{"compound": "AlIn₂N₃", "space_group": "#36", "method": "HSE06", "calculated bandgap [eV]": 2.06}
{"compound": "LaCs₃F₆", "space_group": "#12", "method": "DD-r2SCANH with spin-orbit coupling", "calculated bandgap [eV]": 10.72}
{"compound": "Sn₃RbAs₃", "space_group": "#62", "method": "an optimally tuned hybrid with spin-orbit coupling", "calculated bandgap [eV]": 0.99}
{"compound": "CoTe₇S₈O₃₂", "space_group": "#1", "method": "r2SCANh", "calculated bandgap [eV]": 1.45}
{"compound": "Zn2SiO4", "space_group": "R-3", "measured": "band gap = 5.4 eV (willemite)", "method": "HSE06", "calculated bandgap [eV]": 4.78}
{"compound": "Gd7InNb8O32", "space_group": "C2", "method": "HSE06", "calculated bandgap [eV]": 4.90}
{"compound": "AlCdAsTe", "space_group": "#160", "method": "DD-r2SCANH with spin-orbit coupling", "calculated bandgap [eV]": 1.06}
{"compound": "BiLaBa₂O₆", "space_group": "#12", "measured": "optical gap = 1.77 eV (monoclinic double perovskite, powder, diffuse reflectance)", "method": "DD-r2SCANH with spin-orbit coupling", "calculated bandgap [eV]": 4.26}
{"compound": "C-type scandium(III) oxide", "measured": "band gap = 6.0 eV (approximate)", "method": "GW (G0W0@r2SCAN)", "calculated bandgap [eV]": 6.48}
{"compound": "W₂Ca₂SrBa₃O₁₂", "space_group": "#1", "method": "DD-r2SCANH with spin-orbit coupling", "calculated bandgap [eV]": 5.37}
{"compound": "SnBaLi₂S₄", "space_group": "#121", "system": "start: r²SCAN", "measured": "band gap = 3.07 eV (powder)", "method": "GW (G0W0@r2SCAN)", "calculated bandgap [eV]": 4.33}
{"compound": "Bi₂AsS₂", "space_group": "#2", "method": "HSE06", "calculated bandgap [eV]": 0.98}
{"compound": "Al₂GeTe", "space_group": "#122", "method": "QSGW", "calculated bandgap [eV]": 2.10}
{"compound": "chalcopyrite copper aluminum selenide", "space_group": "#122", "measured": "band gap = 2.61 eV (diffuse reflectance)", "method": "an optimally tuned hybrid with spin-orbit coupling", "calculated bandgap [eV]": 2.60}
{"compound": "ordered Mg₀.₇₅Hg₀.₂₅Te", "space_group": "#121", "method": "DD-r2SCANH with spin-orbit coupling", "calculated bandgap [eV]": 2.49}
{"compound": "SnPd₂Sb", "space_group": "#187", "method": "r2SCAN", "calculated bandgap [eV]": 0.00}
{"compound": "AlSr₂O₃Br", "space_group": "#129", "method": "r2SCAN", "calculated bandgap [eV]": 4.29}
{"compound": "Al₅Mn₂", "space_group": "#194", "method": "r2SCAN", "calculated bandgap [eV]": 0.00}
{"compound": "Ca2BeSi2O7", "space_group": "P-421m", "method": "DD-r2SCANH", "calculated bandgap [eV]": 8.92}
{"compound": "TiCeBa₄O₈", "space_group": "#65", "method": "r2SCAN", "calculated bandgap [eV]": 2.58}
{"compound": "LiNbO3-type lithium osmate", "space_group": "#161", "method": "r2SCAN", "calculated bandgap [eV]": 0.60}
{"compound": "Ta2SbO6F", "space_group": "Imma", "method": "HSE06", "calculated bandgap [eV]": 3.34}
{"compound": "AuCd₁₅O₈Te₈", "space_group": "#1", "method": "HSE06", "calculated bandgap [eV]": 0.57}
{"compound": "In₅AgTe₈", "space_group": "#111", "measured": "band gap = 1.11 eV (optical)", "method": "G0W0 with spin-orbit coupling", "calculated bandgap [eV]": 1.08}